Crystal, Symmetry, System, Method, Remark, Result, experimental value
Y3Ni3Sn, Cmcm, -, r2SCAN meta-GGA, -, E_form -0.52 eV/atom, -
orthorhombic PbMgSn₂S₄, Cmmm, using the PbMgSn₂Se₄ cell parameters, r2SCAN meta-GGA, -, "shear modulus (VRH average) 24.28 GPa; VRH Young's modulus 59.95 GPa; ν_VRH 0.235; speed of sound (longitudinal, polycrystalline) 3.842 km s⁻¹; polycrystalline transverse sound velocity 2.262 km s⁻¹; elastic-constant Debye temperature T_D 251.5 K", -
AuSbTe, C2/c, -, r2SCAN meta-GGA, doubtful, hole effective mass (harmonic mean over directions) 0.206 m_e, -
wolframite-type NiMoO₄, -, ++− spin pattern, PBEsol+U, -, magnetization M 0.11 Bohr magnetons per atom, -
cubic CaLi, Pm3̄m, -, DFT-LDA, -, cell volume per atom 28.8 Å^3/atom, -
orthorhombic TaMnNi₅Rh, Pmmm, under uniaxial strain of +1.6% in the [010] direction, r2SCAN meta-GGA, -, longest Mn–neighbour distance in the first coordination sphere 2.609 angstrom; mean lateral strain ε_lat -0.468 %, -
tetragonal Ta₅Au₃, P4/mmm, -, rev-vdW-DF2, -, cell volume per atom 17.5 Å^3/atom, -
hexagonal MnCN₂, P6₃/mmc, -, HISS, not the ground state, calculated electronic band gap 3.42 eV, "MnCN2 (R-3m): band gap = 3.4 eV (powder, 295 K, N K-edge X-ray emission and absorption)"
monoclinic Pt₂MoS₆, C2/m, -, HSE06 hybrid DFT, -, max. atomic spin moment m_s 1.596 Bohr magnetons, -
orthorhombic ordered Ta₀.₅Nb₀.₅NiSi, Pmn2₁, 8 GPa, r2SCAN+SOC, -, calculated electronic band gap 0.00 eV, -
trigonal ordered Ta₀.₅Nb₀.₅Co₂, P3̄m1, "P3̄m1 site ordering, fraction of unlike pairs = 38%", MACE-MPA-0 (machine-learned potential), -, cell volume per atom 12.8 Å^3/atom, -
hexagonal ordered CsZnSb₀.₅P₀.₅, P6̄m2, "P6̄m2 site ordering, fraction of unlike pairs = 50%", PET-OMAD-S (machine-learned potential), -, E_form -0.37 eV/atom, -
TaW3Se8, Imm2, +0.5% uniaxial strain along [100], GFN1-xTB (tight binding), -, cell volume per atom 18.6 Å^3/atom, -
Cd2SeTe, P-4m2, +3% uniaxial strain along [100], Stillinger-Weber (force field), -, lowest optical phonon frequency at Γ (imaginary shown as negative) 86.65 cm-1, -
hexagonal CuCNS, P6₃mc, sheared by +1.12% between the [0001] and [112̄0] axes, SevenNet-l3i5 (machine-learned potential), -, E_strain 0.047 meV per atom; τ 0.078 GPa, -
orthorhombic Mg₂Pb₃S₃Se₂, Imm2, -, HSE06 hybrid DFT, -, calculated electronic band gap 1.05 eV, -